Simulation summary

sodium palladium oxide (Na2Pd3O4) (space group Immm, orthorhombic) by hybrid DFT (HSE06) => lattice constant a 3.042 Å, lattice constant b 5.442 Å, lattice constant c 13.27 Å, density 6.489 g/cm³, mean distance to the nearest neighbour 2.102 Å, mean distance from Na to its 4 nearest neighbours 2.352 Å; vs experiment: density 6.5 g/cm³ (orthorhombic, X-ray density, X-ray diffraction)
Sn2TiS2Se4 (space group P3m1, trigonal) by rVV10 => calculated band gap 0.16 eV
cesium bismuth telluride (CsBiTe2) (space group R3m, rhombohedral) by PET-OMat-S+D3(BJ) (machine-learned potential) => bulk modulus 27 GPa
Mg2Cd3S4Se (space group R3m, rhombohedral) by DSH => calculated band gap 2.74 eV
Hf3S3Se2Te (space group P3m1, trigonal) by DFT (LDA) => density of states within about 0.2 eV of the Fermi level 0.188 states/eV per atom
LaYIrPd (space group F-43m) by PET-OMat-S (machine-learned potential) => volume 22.4 Å³/atom
Cu2InAlS4 (space group I-42m), -1.5% uniaxial strain along [001] by HISS (remark: without LO-TO splitting) => top optical phonon 464 cm-1
chalcostibite CuSbS2 (space group Pnma) by DFT (r2SCAN) => lowest optical phonon at the zone centre (negative if imaginary) 35.13 cm⁻¹, mean lattice thermal conductivity at 300 K 3.152 W/(m K), mean lattice thermal conductivity at 300 K with a single isotope of each element 3.162 W/(m K); vs experiment: thermal conductivity 1.5 W/(m K) (300 K)
intermetallic ZrGaAl2 (space group I4/mmm, tetragonal) by DFT (LDA) (remark: without LO-TO splitting) => top optical phonon 301 cm-1
SiGe8C (space group R3m) by hybrid DFT (HSE06) => energy of formation 0.30 eV/atom
LaOH (space group F-43m, cubic) by DFT-PBEsol => energy of formation -2.27 eV/atom
yttrium silver selenide (YAgSe2) (space group P3m1, trigonal) by DFT (r2SCAN) => static permittivity 14.0
In4P3Sb (space group I-42m) by DFT (r2SCAN) => density 5.020 g/cm³, mean distance to the nearest neighbour 2.594 Å, lattice constant a 6.069 Å, lattice constant c 12.10 Å, mean distance from the In site to its 4 nearest neighbours 2.629 Å
Zn2GeSiAs4 (space group I-4, tetragonal) by hybrid DFT (HSE06) => volume 22.2 Å³/atom
HgCd2SSe2 (space group P3m1, trigonal) by DFT-PBEsol => energy of formation -0.34 eV/atom
ilmenite-type LiNbO3 (space group R-3), +0.5% biaxial strain in the (0001) plane by DFT (r2SCAN) => volume 11.2 Å³/atom; vs experiment: unstrained LiNbO3 (R-3): volume 11.26 Å³/atom (diffraction)